First-principles data

BaTiO3 (barium metatitanate) (R-3), with the lattice vectors of BaZrO3
functional: r²SCAN
remark: without LO-TO splitting
top zone-centre optical mode: 665 cm⁻¹
lab value: unstrained BaTiO3 (P4mm): highest zone-centre phonon = 515 cm⁻¹ (single crystal, Raman)

Mg3Zn2O5 (R-3m)
functional: WC
effective mass of electrons: 0.29 m₀

SrCdWMoO8 (I-4)
functional: HSE06
calculated E_gap: 4.34 eV

Y8Ru2CoNi (P422)
functional: MACE-MPA-0 (machine-learned potential)
incompressibility: 59 GPa